Relaxed structures from a DFT study of vanadium (V, which isn't a vacancy) on Hf's site in HfO2 (P21/c)

They can include metastable forms and reference structures, such as a clean host or a free molecule. Learned potentials proposed many of the starting structures, and made any amorphous part.

A periodic cell (Hf47O96V, atomic moments summing to 0.9 μB), relaxed in r2SCAN:
144
Lattice="-4.249 10.3634 -5.2171 -4.249 -10.3634 -5.2171 -6.8419 0 10.4537" pbc="T T T"
V -7.512 0.285 -8.873
O -9.1 1.298 -7.974
O -8.687 -1.348 -7.693
O -6.863 0.87 -7.09
O -6.856 -4.313 -7.018
Hf -10.227 -0.224 -6.755
Hf -8.035 -2.804 -6.303
Hf -8.036 2.372 -6.316
O -6.316 -1.714 -6.019
O -6.311 3.448 -6.028
O -4.484 -9.093 -5.33
O -4.493 -3.927 -5.332
O -4.498 1.247 -5.342
O -9.595 1.262 -5.344
O -4.483 6.445 -5.331
O -9.116 -1.258 -5.087
O -7.288 -3.459 -4.404
O -7.275 1.693 -4.439
O -7.274 6.907 -4.399
Hf -5.554 -7.581 -4.131
Hf -10.685 -2.374 -4.123
Hf -5.573 -2.377 -4.123
Hf -5.574 2.799 -4.132
Hf -5.528 8.03 -4.112
Hf -8.458 -4.969 -3.685
Hf -3.357 -4.966 -3.693
Hf -8.464 0.212 -3.689
Hf -3.345 0.208 -3.684
Hf -8.456 5.407 -3.688
Hf -3.356 5.395 -3.688
O -6.742 -6.056 -3.409
O -11.863 -0.871 -3.398
O -6.745 -0.872 -3.404
O -6.749 4.301 -3.409
O -4.914 -3.852 -2.719
O -10.033 -3.849 -2.711
O -10.031 1.332 -2.72
O -4.917 1.329 -2.723
O -4.917 6.509 -2.719
O -4.441 -6.528 -2.487
O -9.551 -1.334 -2.478
O -4.432 -1.339 -2.48
O -9.556 3.846 -2.475
O -4.436 3.842 -2.488
O -7.723 -4.313 -1.79
O -2.607 -4.319 -1.8
O -12.837 0.872 -1.783
O -7.721 0.873 -1.799
O -2.604 0.865 -1.795
O -7.722 6.047 -1.793
Hf -6.005 -5.398 -1.519
Hf -11.121 -0.216 -1.512
Hf -6.004 -0.219 -1.515
Hf -6.002 4.963 -1.516
Hf -8.901 -2.808 -1.07
Hf -3.765 -2.807 -1.063
Hf -8.899 2.373 -1.074
Hf -3.779 2.37 -1.079
Hf -8.895 7.555 -1.072
O -7.181 -6.897 -0.791
O -12.29 -1.725 -0.788
O -7.183 -1.721 -0.792
O -2.041 -1.719 -0.792
O -7.183 3.46 -0.794
O -2.059 3.452 -0.802
O -7.175 8.644 -0.797
O -10.478 -3.918 -0.096
O -5.344 -3.923 -0.106
O -10.479 1.258 -0.1
O -5.353 1.256 -0.11
O -10.469 6.432 -0.103
O -5.351 6.437 -0.11
O -9.988 -6.434 0.131
O -4.865 -6.439 0.121
O -9.99 -1.254 0.136
O -4.868 -1.257 0.128
O -9.996 3.917 0.143
O -4.868 3.923 0.125
O -8.155 -8.643 0.817
O -13.267 -3.468 0.825
O -8.157 -3.465 0.82
O -8.16 1.719 0.817
O -3.037 1.719 0.811
O -8.157 6.904 0.818
O -13.327 1.663 0.863
Hf -6.437 -7.553 1.093
Hf -11.578 -2.369 1.095
Hf -6.438 -2.378 1.097
Hf -11.548 2.806 1.116
Hf -6.438 2.808 1.096
Hf -9.337 -4.964 1.542
Hf -9.333 0.217 1.535
Hf -4.215 0.219 1.537
Hf -9.332 5.404 1.542
O -7.622 -6.06 1.828
O -12.83 -0.854 1.808
O -7.622 -0.876 1.819
O -2.507 -0.873 1.813
O -12.738 4.29 1.828
O -7.617 4.313 1.817
O -5.788 -3.852 2.506
O -10.904 -3.843 2.508
O -10.912 1.331 2.502
O -5.789 1.332 2.505
O -10.907 6.516 2.512
O -10.419 -6.523 2.745
O -10.472 -1.328 2.73
O -5.307 -1.336 2.739
O -10.421 3.839 2.739
O -5.304 3.847 2.736
O -10.414 9.03 2.748
O -8.598 -4.32 3.438
O -8.599 0.861 3.43
O -3.459 0.882 3.414
O -8.595 6.056 3.432
Hf -11.987 -5.402 3.716
Hf -6.881 -5.41 3.715
Hf -12 -0.215 3.707
Hf -6.874 -0.22 3.708
Hf -11.983 4.965 3.718
Hf -6.875 4.968 3.707
Hf -9.787 -8.004 4.144
Hf -4.645 2.371 4.142
Hf -9.774 -2.809 4.15
Hf -9.767 2.368 4.151
Hf -9.77 7.572 4.161
O -8.057 -1.723 4.426
O -8.051 3.457 4.426
O -8.063 -6.926 4.46
O -6.219 1.254 5.114
O -10.84 -6.438 5.356
O -10.848 -1.262 5.356
O -5.74 -1.258 5.351
O -10.852 3.925 5.354
O -10.806 9.155 5.392
O -9.025 -3.466 6.04
O -9.026 1.72 6.04
Hf -7.309 -2.374 6.321
Hf -7.305 2.807 6.316
Hf -5.08 0.216 6.756
O -8.473 -0.874 7.049
O -8.479 4.308 7.041
O -6.65 1.335 7.726
Hf -7.713 -0.212 8.962

A periodic cell (Hf23O48V, charge +1), relaxed in HSE06 with forces of up to 0.20 eV/Å left:
72
Lattice="5.9776 -5.1817 -5.2301 5.9776 5.1817 -5.2301 3.3847 0 10.4407" pbc="T T T"
O 8.501 0.904 -7.053
Hf 10.204 -0.252 -6.764
Hf 7.326 2.373 -6.318
O 8.995 -1.743 -5.97
O 10.832 1.283 -5.385
O 11.319 -1.254 -5.088
O 6.218 -1.238 -5.125
O 6.272 4.122 -4.943
O 7.963 -3.617 -4.365
O 8.051 1.725 -4.414
Hf 9.767 2.784 -4.179
Hf 9.814 -2.36 -4.121
Hf 4.692 2.849 -4.09
Hf 6.871 0.208 -3.707
Hf 12.01 0.218 -3.709
O 8.569 -0.927 -3.41
O 5.431 -3.955 -2.842
O 10.425 1.322 -2.76
O 5.312 1.296 -2.734
O 5.768 -1.375 -2.516
O 10.915 -1.342 -2.503
O 5.746 3.794 -2.44
O 7.57 -4.362 -1.932
O 2.502 0.89 -1.799
O 7.619 0.855 -1.819
O 12.74 0.902 -1.838
Hf 4.213 -0.212 -1.539
Hf 9.334 -0.222 -1.536
Hf 14.462 -0.174 -1.509
Hf 6.436 -2.818 -1.133
Hf 6.447 2.363 -1.096
O 3.041 -1.706 -0.782
O 8.159 -1.749 -0.836
O 8.155 3.471 -0.816
O 4.855 1.26 -0.112
O 9.983 1.26 -0.135
O 5.364 -1.264 0.099
O 10.46 -1.255 0.102
O 7.207 -3.51 0.724
O 7.176 1.721 0.804
O 12.306 1.702 0.767
Hf 8.888 -2.375 1.058
Hf 8.893 2.814 1.09
Hf 5.999 0.218 1.509
Hf 11.117 0.223 1.509
V 1.039 0.289 1.515
O 7.697 -0.893 1.807
O 12.796 -0.903 1.84
O 2.422 -0.794 1.758
O 7.732 4.309 1.826
O 9.561 -3.836 2.462
O 4.41 1.325 2.487
O 9.555 1.334 2.482
O 4.804 -1.328 2.693
O 10.019 -1.325 2.709
O 10.03 3.858 2.771
O 6.736 0.876 3.4
Hf 3.343 -0.196 3.717
Hf 8.458 -0.197 3.691
Hf 5.562 -2.802 4.132
Hf 10.654 -2.786 4.072
Hf 5.613 2.388 4.159
O 7.273 -1.698 4.416
O 7.354 3.482 4.454
O 9.138 -3.858 5.063
O 4.02 1.256 5.089
O 9.138 1.306 5.098
O 4.483 -1.252 5.345
O 6.338 1.731 6.032
Hf 8.052 -2.404 6.277
Hf 5.167 0.218 6.747
O 6.854 -0.894 7.035

A periodic cell (Hf23O48V, net moment 1 μB), relaxed in HSE06 with forces of up to 0.12 eV/Å left:
72
Lattice="5.9776 -5.1817 -5.2301 5.9776 5.1817 -5.2301 3.3847 0 10.4407" pbc="T T T"
O 8.487 0.889 -7.044
Hf 10.207 -0.226 -6.768
Hf 7.287 -2.816 -6.322
Hf 7.299 2.393 -6.305
O 9.008 -1.738 -6.005
O 10.842 1.269 -5.364
O 6.218 -1.255 -5.113
O 11.319 -1.259 -5.101
O 6.266 3.989 -5.061
O 7.979 -3.534 -4.386
O 8.05 1.709 -4.426
Hf 9.736 2.817 -4.156
Hf 9.765 -2.377 -4.132
Hf 6.865 0.214 -3.706
Hf 11.992 0.217 -3.705
O 8.571 -0.899 -3.413
O 5.373 -3.903 -2.776
O 5.309 1.329 -2.734
O 10.416 1.334 -2.748
O 5.779 -1.353 -2.505
O 10.897 -1.34 -2.505
O 5.783 3.844 -2.483
O 7.602 -4.312 -1.907
O 2.504 0.874 -1.808
O 7.615 0.87 -1.817
O 12.736 0.883 -1.827
Hf 4.217 -0.214 -1.537
Hf 9.329 -0.218 -1.534
Hf 14.471 -0.204 -1.511
Hf 6.43 -2.816 -1.116
Hf 6.436 2.382 -1.102
O 3.05 -1.72 -0.804
O 8.154 -1.732 -0.819
O 8.152 3.475 -0.811
O 4.861 1.259 -0.119
O 9.982 1.258 -0.129
O 5.354 -1.257 0.108
O 10.461 -1.255 0.107
O 7.2 -3.496 0.752
O 7.179 1.722 0.795
O 12.296 1.713 0.781
Hf 8.897 -2.378 1.069
Hf 8.898 2.818 1.082
Hf 6.007 0.22 1.51
Hf 11.117 0.221 1.523
V 0.994 0.294 1.562
O 7.711 -0.886 1.803
O 12.817 -0.884 1.814
O 2.494 -0.842 1.78
O 7.723 4.306 1.819
O 9.56 -3.846 2.479
O 4.433 1.33 2.485
O 9.548 1.338 2.487
O 4.86 -1.329 2.705
O 10.027 -1.335 2.722
O 10.038 3.854 2.726
O 6.745 0.87 3.403
Hf 3.337 -0.207 3.68
Hf 8.465 -0.212 3.695
Hf 5.569 -2.805 4.131
Hf 5.596 2.379 4.147
O 7.289 -1.721 4.411
O 7.315 3.477 4.43
O 9.134 -3.915 5.106
O 4.008 1.256 5.089
O 9.124 1.27 5.099
O 4.489 -1.253 5.332
O 6.334 1.731 6.022
Hf 8.054 -2.408 6.293
Hf 8.083 2.856 6.318
Hf 5.165 0.22 6.734
O 6.865 -0.883 7.021

A periodic cell (Hf23O48V, charge -1, net moment 2 μB), relaxed in HSE06 with forces of up to 0.12 eV/Å left:
72
Lattice="5.9776 -5.1817 -5.2301 5.9776 5.1817 -5.2301 3.3847 0 10.4407" pbc="T T T"
O 8.467 0.868 -7.029
Hf 10.216 -0.205 -6.771
Hf 7.312 -2.841 -6.279
Hf 7.293 2.396 -6.304
O 9.022 -1.727 -6.038
O 10.849 1.256 -5.341
O 6.219 -1.253 -5.107
O 11.329 -1.258 -5.116
O 6.229 3.94 -5.12
O 8.035 -3.477 -4.425
O 8.04 1.724 -4.422
Hf 9.719 -2.398 -4.154
Hf 9.74 2.835 -4.142
Hf 6.867 0.22 -3.707
Hf 11.977 0.213 -3.704
O 8.589 -0.86 -3.423
O 5.29 -3.862 -2.721
O 5.305 1.334 -2.738
O 10.413 1.344 -2.734
O 5.796 -1.341 -2.502
O 10.893 -1.331 -2.498
O 5.782 3.845 -2.503
O 7.611 -4.291 -1.866
O 2.512 0.863 -1.823
O 7.61 0.875 -1.812
O 12.729 0.877 -1.82
Hf 4.222 -0.221 -1.537
Hf 9.327 -0.215 -1.532
Hf 14.468 -0.207 -1.515
Hf 6.436 -2.832 -1.112
Hf 6.431 2.391 -1.103
O 3.058 -1.734 -0.819
O 8.156 -1.722 -0.812
O 8.153 3.471 -0.81
O 4.877 1.257 -0.13
O 9.979 1.257 -0.124
O 5.355 -1.254 0.108
O 10.463 -1.255 0.113
O 7.192 -3.481 0.782
O 7.184 1.723 0.794
O 12.285 1.722 0.795
Hf 8.902 -2.383 1.077
Hf 8.899 2.821 1.077
Hf 6.009 0.219 1.512
Hf 11.117 0.216 1.529
V 0.905 0.219 1.583
O 2.589 -0.855 1.789
O 7.722 -0.879 1.799
O 12.825 -0.873 1.797
O 7.72 4.307 1.814
O 9.562 -3.858 2.483
O 4.452 1.337 2.484
O 9.545 1.342 2.488
O 4.915 -1.328 2.719
O 10.028 -1.343 2.726
O 10.042 3.851 2.708
O 6.756 0.873 3.404
Hf 3.322 -0.203 3.652
Hf 8.472 -0.225 3.696
Hf 5.573 -2.803 4.135
Hf 5.583 2.376 4.135
O 7.293 -1.724 4.41
O 7.289 3.477 4.417
O 9.107 -3.919 5.111
O 4.008 1.259 5.092
O 9.119 1.256 5.096
O 4.489 -1.254 5.328
O 6.331 1.727 6.015
Hf 8.063 -2.417 6.304
Hf 8.072 2.849 6.301
Hf 5.163 0.217 6.728
O 6.874 -0.88 7.014

A periodic cell (Hf23O48V, charge -2, net moment 3 μB), relaxed in HSE06 with forces of up to 0.11 eV/Å left:
72
Lattice="5.9776 -5.1817 -5.2301 5.9776 5.1817 -5.2301 3.3847 0 10.4407" pbc="T T T"
O 8.448 0.851 -7.018
Hf 10.216 -0.205 -6.776
Hf 7.306 -2.852 -6.28
Hf 7.288 2.41 -6.307
O 9.023 -1.723 -6.046
O 10.859 1.236 -5.332
O 6.191 3.923 -5.181
O 11.331 -1.265 -5.113
O 6.223 -1.235 -5.112
O 8.013 -3.44 -4.431
O 8.033 1.742 -4.418
Hf 9.695 -2.403 -4.166
Hf 9.773 2.817 -4.142
Hf 6.866 0.224 -3.712
Hf 11.97 0.208 -3.705
O 8.595 -0.845 -3.426
O 5.227 -3.828 -2.683
O 5.303 1.323 -2.747
O 10.401 1.339 -2.728
O 5.817 -1.335 -2.509
O 10.886 -1.33 -2.495
O 5.751 3.796 -2.479
O 2.514 0.852 -1.826
O 7.607 0.869 -1.809
O 12.706 0.865 -1.825
O 7.648 -4.29 -1.726
Hf 4.227 -0.234 -1.547
Hf 9.327 -0.213 -1.529
Hf 14.467 -0.194 -1.533
Hf 6.435 -2.833 -1.111
Hf 6.42 2.375 -1.094
O 3.066 -1.745 -0.825
O 8.16 -1.716 -0.809
O 8.153 3.448 -0.814
O 4.87 1.244 -0.131
O 9.975 1.259 -0.12
O 5.367 -1.256 0.099
O 10.464 -1.249 0.116
O 7.167 -3.445 0.825
O 7.179 1.721 0.803
O 12.28 1.727 0.802
Hf 8.902 -2.382 1.076
Hf 8.896 2.817 1.073
Hf 6.005 0.211 1.517
Hf 11.113 0.22 1.533
V 0.955 0.135 1.708
O 2.707 -0.89 1.816
O 7.736 -0.861 1.796
O 12.821 -0.865 1.79
O 7.719 4.311 1.796
O 9.58 -3.873 2.436
O 4.452 1.334 2.482
O 9.54 1.347 2.488
O 4.991 -1.341 2.725
O 10.021 -1.349 2.725
O 10.05 3.85 2.685
O 6.763 0.89 3.398
Hf 3.339 -0.22 3.664
Hf 8.47 -0.224 3.698
Hf 5.584 -2.805 4.137
Hf 5.582 2.381 4.129
O 7.263 -1.683 4.421
O 7.263 3.5 4.412
O 8.989 -3.803 4.949
O 4.031 1.266 5.09
O 9.116 1.261 5.094
O 4.482 -1.253 5.321
O 6.345 1.726 6.007
Hf 8.084 -2.433 6.299
Hf 8.072 2.861 6.286
Hf 5.177 0.215 6.716
O 6.883 -0.886 7.013

A periodic cell (Hf23O48V, charge -3), relaxed in HSE06 with forces of up to 0.10 eV/Å left:
72
Lattice="5.9776 -5.1817 -5.2301 5.9776 5.1817 -5.2301 3.3847 0 10.4407" pbc="T T T"
O 8.418 0.796 -7
Hf 10.237 -0.22 -6.78
Hf 7.336 -2.887 -6.261
Hf 7.292 2.379 -6.325
O 9.031 -1.737 -6.043
O 10.86 1.228 -5.293
O 6.249 3.85 -5.224
O 6.24 -1.259 -5.116
O 11.36 -1.268 -5.116
O 8.063 -3.431 -4.441
O 8.035 1.726 -4.422
Hf 9.711 -2.396 -4.177
Hf 4.732 -2.471 -4.129
Hf 9.738 2.839 -4.139
V 6.684 -4.895 -3.685
Hf 6.865 0.213 -3.724
Hf 11.971 0.212 -3.695
O 8.608 -0.84 -3.426
O 5.315 1.319 -2.754
O 10.406 1.347 -2.716
O 5.067 -3.801 -2.584
O 5.835 -1.324 -2.503
O 10.899 -1.326 -2.486
O 5.772 3.79 -2.498
O 7.574 -4.294 -1.813
O 2.54 0.843 -1.85
O 7.617 0.871 -1.817
O 12.73 0.88 -1.831
Hf 4.237 -0.248 -1.56
Hf 9.326 -0.221 -1.529
Hf 14.491 -0.214 -1.53
Hf 6.418 -2.849 -1.118
Hf 6.417 2.374 -1.113
O 3.077 -1.769 -0.845
O 8.156 -1.724 -0.811
O 8.147 3.457 -0.819
O 4.882 1.24 -0.142
O 9.972 1.252 -0.125
O 5.355 -1.254 0.107
O 10.459 -1.259 0.116
O 7.195 -3.481 0.799
O 7.191 1.709 0.789
O 12.277 1.703 0.797
Hf 8.909 -2.4 1.076
Hf 8.905 2.819 1.059
Hf 6.009 0.213 1.51
Hf 11.119 0.202 1.547
O 2.622 -0.867 1.775
O 7.722 -0.886 1.793
O 12.781 -0.907 1.822
O 7.72 4.292 1.81
O 9.589 -3.897 2.444
O 4.458 1.338 2.474
O 9.528 1.337 2.479
O 10.006 -1.375 2.723
O 4.947 -1.332 2.713
O 10.069 3.836 2.663
O 6.77 0.885 3.389
Hf 3.271 -0.201 3.594
Hf 8.478 -0.25 3.701
Hf 5.58 -2.803 4.142
Hf 5.591 2.371 4.134
O 7.269 -1.697 4.416
O 7.26 3.519 4.423
O 8.997 -3.839 4.988
O 9.116 1.232 5.087
O 4.018 1.262 5.072
O 4.484 -1.258 5.308
O 6.351 1.724 5.994
Hf 8.109 2.9 6.285
Hf 5.196 0.204 6.696
O 6.901 -0.891 7

A periodic cell (Hf23O48V, charge -3, net moment 2 μB), relaxed in HSE06 with forces of up to 0.16 eV/Å left:
72
Lattice="5.9776 -5.1817 -5.2301 5.9776 5.1817 -5.2301 3.3847 0 10.4407" pbc="T T T"
O 8.437 0.841 -7.019
Hf 10.205 -0.21 -6.794
Hf 7.292 -2.858 -6.294
Hf 7.272 2.398 -6.313
O 9.02 -1.732 -6.062
O 10.856 1.225 -5.351
O 6.195 3.932 -5.17
O 11.325 -1.272 -5.122
O 6.221 -1.239 -5.112
O 8.012 -3.445 -4.442
O 8.033 1.733 -4.425
Hf 9.696 -2.409 -4.173
Hf 9.779 2.809 -4.15
Hf 6.861 0.218 -3.716
Hf 11.975 0.199 -3.714
O 8.592 -0.852 -3.435
O 5.23 -3.832 -2.696
O 5.299 1.314 -2.745
O 10.398 1.329 -2.747
O 5.814 -1.341 -2.516
O 10.89 -1.335 -2.51
O 5.747 3.782 -2.48
O 2.506 0.84 -1.829
O 12.687 0.831 -1.818
O 7.603 0.855 -1.81
O 7.649 -4.31 -1.721
Hf 4.223 -0.24 -1.552
Hf 9.338 -0.221 -1.531
Hf 14.456 -0.197 -1.538
Hf 6.443 -2.846 -1.119
Hf 6.427 2.366 -1.088
O 3.061 -1.758 -0.84
O 8.165 -1.731 -0.823
O 8.158 3.429 -0.823
O 4.861 1.237 -0.138
O 9.963 1.249 -0.126
O 5.361 -1.261 0.085
O 10.478 -1.258 0.096
O 7.15 -3.43 0.83
O 7.168 1.728 0.81
O 12.265 1.743 0.805
Hf 8.907 -2.381 1.073
Hf 8.902 2.81 1.072
Hf 6.001 0.205 1.522
Hf 11.083 0.224 1.527
V 0.954 0.114 1.706
O 2.709 -0.906 1.811
O 7.751 -0.842 1.774
O 12.831 -0.848 1.763
O 7.732 4.331 1.776
O 9.579 -3.882 2.435
O 4.432 1.338 2.475
O 9.505 1.347 2.509
O 5.005 -1.352 2.705
O 10.047 -1.363 2.711
O 10.044 3.85 2.691
O 6.735 0.857 3.414
Hf 3.358 -0.238 3.663
Hf 8.47 -0.235 3.681
Hf 5.577 -2.811 4.133
Hf 5.572 2.375 4.119
O 7.262 -1.698 4.402
O 7.288 3.458 4.383
O 8.981 -3.803 4.94
O 4.026 1.253 5.09
O 9.105 1.256 5.105
O 4.488 -1.26 5.316
O 6.326 1.744 6.02
Hf 8.067 -2.44 6.283
Hf 8.062 2.853 6.281
Hf 5.165 0.209 6.702
O 6.891 -0.872 6.996

A periodic cell (Hf23O48V, charge -3, net moment 4 μB), relaxed in HSE06 with forces of up to 0.17 eV/Å left:
72
Lattice="5.9776 -5.1817 -5.2301 5.9776 5.1817 -5.2301 3.3847 0 10.4407" pbc="T T T"
O 8.444 0.849 -7.012
Hf 10.216 -0.201 -6.787
Hf 7.296 -2.854 -6.279
Hf 7.278 2.409 -6.305
O 9.023 -1.725 -6.052
O 10.851 1.238 -5.337
O 6.194 3.926 -5.174
O 11.326 -1.262 -5.117
O 6.226 -1.232 -5.107
O 8.012 -3.436 -4.425
O 8.034 1.74 -4.414
Hf 9.698 -2.403 -4.165
Hf 9.775 2.822 -4.141
Hf 6.864 0.224 -3.708
Hf 11.977 0.209 -3.707
O 8.597 -0.84 -3.429
O 5.231 -3.826 -2.688
O 5.301 1.323 -2.742
O 10.398 1.337 -2.738
O 5.817 -1.337 -2.508
O 10.892 -1.33 -2.507
O 5.756 3.794 -2.475
O 12.694 0.842 -1.815
O 2.511 0.85 -1.824
O 7.601 0.857 -1.799
O 7.641 -4.313 -1.71
Hf 4.224 -0.234 -1.548
Hf 9.339 -0.215 -1.523
Hf 14.463 -0.192 -1.53
Hf 6.445 -2.839 -1.11
Hf 6.429 2.376 -1.086
O 3.067 -1.75 -0.832
O 8.169 -1.731 -0.821
O 8.166 3.43 -0.821
O 4.865 1.243 -0.133
O 9.961 1.256 -0.117
O 5.368 -1.257 0.09
O 10.475 -1.25 0.107
O 7.153 -3.422 0.838
O 7.17 1.739 0.815
O 12.27 1.744 0.809
Hf 8.909 -2.379 1.08
Hf 8.906 2.817 1.076
Hf 6.004 0.215 1.525
Hf 11.093 0.229 1.533
V 0.959 0.134 1.718
O 2.71 -0.887 1.812
O 12.829 -0.851 1.777
O 7.752 -0.837 1.778
O 7.734 4.336 1.781
O 9.581 -3.874 2.442
O 4.439 1.345 2.481
O 9.518 1.351 2.511
O 10.045 -1.358 2.722
O 5.005 -1.345 2.708
O 10.052 3.854 2.694
O 6.743 0.866 3.417
Hf 3.356 -0.229 3.666
Hf 8.471 -0.23 3.688
Hf 5.575 -2.808 4.14
Hf 5.575 2.379 4.125
O 7.267 -1.695 4.409
O 7.282 3.47 4.392
O 8.984 -3.8 4.948
O 4.025 1.262 5.095
O 9.111 1.259 5.106
O 4.495 -1.25 5.32
O 6.335 1.745 6.019
Hf 8.075 -2.436 6.288
Hf 8.073 2.864 6.285
Hf 5.17 0.217 6.709
O 6.891 -0.872 7.004

A periodic cell (Hf23O48V, net moment 1 μB), relaxed in DD-RSH-CAM with forces of up to 0.20 eV/Å left:
72
Lattice="5.9776 -5.1817 -5.2301 5.9776 5.1817 -5.2301 3.3847 0 10.4407" pbc="T T T"
O 8.497 0.899 -7.057
Hf 10.205 -0.228 -6.769
Hf 7.285 -2.818 -6.326
Hf 7.305 2.397 -6.307
O 8.997 -1.732 -5.985
O 10.852 1.271 -5.372
O 6.207 -1.254 -5.11
O 11.308 -1.261 -5.096
O 6.259 3.994 -5.052
O 7.98 -3.554 -4.395
O 8.058 1.699 -4.44
Hf 9.734 2.817 -4.157
Hf 9.763 -2.381 -4.13
Hf 6.868 0.213 -3.706
Hf 11.996 0.213 -3.705
O 8.564 -0.91 -3.398
O 5.396 -3.911 -2.788
O 10.426 1.332 -2.754
O 5.32 1.326 -2.737
O 5.769 -1.352 -2.502
O 10.886 -1.337 -2.498
O 5.776 3.843 -2.473
O 7.609 -4.302 -1.934
O 2.513 0.885 -1.822
O 7.624 0.882 -1.832
O 12.743 0.898 -1.843
Hf 4.215 -0.213 -1.538
Hf 9.327 -0.216 -1.531
Hf 14.469 -0.196 -1.508
Hf 6.432 -2.814 -1.117
Hf 6.438 2.383 -1.098
O 3.045 -1.711 -0.79
O 8.146 -1.721 -0.806
O 8.143 3.488 -0.796
O 4.869 1.261 -0.123
O 9.992 1.261 -0.132
O 5.345 -1.259 0.112
O 10.451 -1.258 0.113
O 7.209 -3.512 0.734
O 7.188 1.71 0.781
O 12.304 1.699 0.766
Hf 8.893 -2.381 1.069
Hf 8.894 2.816 1.084
Hf 6.009 0.219 1.508
Hf 11.121 0.218 1.523
V 1.006 0.293 1.567
O 7.7 -0.899 1.818
O 12.809 -0.896 1.832
O 2.476 -0.846 1.792
O 7.716 4.293 1.834
O 9.569 -3.849 2.472
O 4.442 1.327 2.481
O 9.558 1.336 2.484
O 4.844 -1.327 2.708
O 10.014 -1.332 2.726
O 10.027 3.856 2.732
O 6.753 0.883 3.388
Hf 3.333 -0.203 3.681
Hf 8.462 -0.21 3.693
Hf 5.571 -2.804 4.133
Hf 5.6 2.382 4.149
O 7.279 -1.706 4.426
O 7.312 3.489 4.446
O 9.139 -3.902 5.094
O 4.019 1.259 5.084
O 9.136 1.276 5.094
O 4.479 -1.256 5.338
O 6.343 1.719 6.007
Hf 8.052 -2.414 6.293
Hf 8.083 2.859 6.322
Hf 5.168 0.219 6.735
O 6.858 -0.895 7.036

A periodic cell (Hf23O48V, charge -1, net moment 2 μB), relaxed in DD-RSH-CAM with forces of up to 0.17 eV/Å left:
72
Lattice="5.9776 -5.1817 -5.2301 5.9776 5.1817 -5.2301 3.3847 0 10.4407" pbc="T T T"
O 8.473 0.878 -7.042
Hf 10.212 -0.201 -6.773
Hf 7.315 -2.837 -6.28
Hf 7.296 2.399 -6.302
O 9.017 -1.716 -6.026
O 10.86 1.257 -5.346
O 6.209 -1.255 -5.103
O 11.319 -1.259 -5.114
O 6.216 3.938 -5.116
O 8.042 -3.485 -4.439
O 8.046 1.714 -4.434
Hf 9.717 -2.399 -4.155
Hf 9.737 2.832 -4.141
Hf 6.871 0.217 -3.706
Hf 11.982 0.211 -3.704
O 8.582 -0.87 -3.411
O 5.301 -3.865 -2.726
O 5.315 1.332 -2.741
O 10.423 1.342 -2.737
O 5.786 -1.34 -2.499
O 10.884 -1.329 -2.494
O 5.77 3.846 -2.501
O 7.619 -4.28 -1.875
O 2.518 0.873 -1.835
O 7.616 0.884 -1.825
O 12.734 0.886 -1.832
Hf 4.218 -0.219 -1.537
Hf 9.323 -0.213 -1.533
Hf 14.463 -0.203 -1.515
Hf 6.442 -2.831 -1.112
Hf 6.435 2.393 -1.102
O 3.052 -1.726 -0.807
O 8.15 -1.712 -0.799
O 8.147 3.48 -0.797
O 4.887 1.258 -0.133
O 9.989 1.259 -0.127
O 5.346 -1.255 0.112
O 10.453 -1.256 0.117
O 7.197 -3.489 0.772
O 7.19 1.714 0.781
O 12.291 1.712 0.783
Hf 8.898 -2.386 1.076
Hf 8.895 2.819 1.077
Hf 6.013 0.217 1.513
Hf 11.121 0.214 1.529
V 0.914 0.215 1.585
O 2.588 -0.867 1.803
O 7.716 -0.887 1.811
O 12.82 -0.882 1.808
O 7.714 4.298 1.826
O 9.571 -3.859 2.48
O 4.461 1.336 2.48
O 9.555 1.34 2.485
O 4.907 -1.326 2.722
O 10.017 -1.34 2.729
O 10.031 3.853 2.713
O 6.762 0.883 3.392
Hf 3.317 -0.2 3.651
Hf 8.467 -0.222 3.695
Hf 5.577 -2.8 4.136
Hf 5.587 2.378 4.136
O 7.287 -1.714 4.422
O 7.282 3.487 4.429
O 9.116 -3.915 5.105
O 4.019 1.262 5.089
O 9.129 1.256 5.092
O 4.48 -1.256 5.332
O 6.336 1.717 6.003
Hf 8.058 -2.42 6.303
Hf 8.066 2.845 6.3
Hf 5.166 0.214 6.73
O 6.867 -0.89 7.027

A periodic cell (Hf23O48V, charge -2, net moment 3 μB), relaxed in DD-RSH-CAM with forces of up to 0.12 eV/Å left:
72
Lattice="5.9776 -5.1817 -5.2301 5.9776 5.1817 -5.2301 3.3847 0 10.4407" pbc="T T T"
O 8.454 0.861 -7.033
Hf 10.213 -0.199 -6.779
Hf 7.31 -2.846 -6.282
Hf 7.292 2.411 -6.306
O 9.019 -1.71 -6.035
O 10.87 1.237 -5.334
O 6.175 3.913 -5.185
O 11.322 -1.265 -5.11
O 6.212 -1.235 -5.108
O 8.022 -3.44 -4.448
O 8.039 1.73 -4.431
Hf 9.694 -2.403 -4.167
Hf 9.768 2.814 -4.141
Hf 6.869 0.22 -3.711
Hf 11.975 0.205 -3.704
O 8.589 -0.855 -3.413
O 5.237 -3.824 -2.685
O 5.313 1.319 -2.749
O 10.412 1.336 -2.731
O 5.808 -1.334 -2.504
O 10.877 -1.327 -2.49
O 5.737 3.794 -2.474
O 2.519 0.862 -1.837
O 7.613 0.879 -1.821
O 12.711 0.875 -1.836
O 7.656 -4.281 -1.738
Hf 4.222 -0.232 -1.547
Hf 9.323 -0.21 -1.529
Hf 14.461 -0.192 -1.533
Hf 6.442 -2.833 -1.109
Hf 6.424 2.379 -1.094
O 3.06 -1.737 -0.813
O 8.154 -1.706 -0.797
O 8.147 3.458 -0.8
O 4.88 1.246 -0.134
O 9.985 1.261 -0.125
O 5.356 -1.258 0.104
O 10.454 -1.251 0.119
O 7.174 -3.453 0.816
O 7.185 1.711 0.79
O 12.286 1.717 0.789
Hf 8.898 -2.384 1.076
Hf 8.892 2.815 1.072
Hf 6.009 0.209 1.519
Hf 11.117 0.218 1.532
V 0.958 0.128 1.699
O 2.709 -0.906 1.835
O 7.73 -0.87 1.808
O 12.816 -0.874 1.8
O 7.713 4.301 1.808
O 9.587 -3.874 2.434
O 4.462 1.333 2.478
O 9.55 1.344 2.484
O 4.985 -1.339 2.729
O 10.01 -1.345 2.727
O 10.039 3.851 2.689
O 6.769 0.899 3.387
Hf 3.337 -0.217 3.666
Hf 8.465 -0.222 3.698
Hf 5.588 -2.801 4.138
Hf 5.585 2.383 4.13
O 7.258 -1.674 4.432
O 7.254 3.509 4.424
O 8.997 -3.797 4.942
O 4.041 1.269 5.089
O 9.126 1.26 5.09
O 4.473 -1.255 5.326
O 6.349 1.715 5.995
Hf 8.079 -2.436 6.298
Hf 8.065 2.856 6.285
Hf 5.179 0.213 6.718
O 6.876 -0.895 7.027
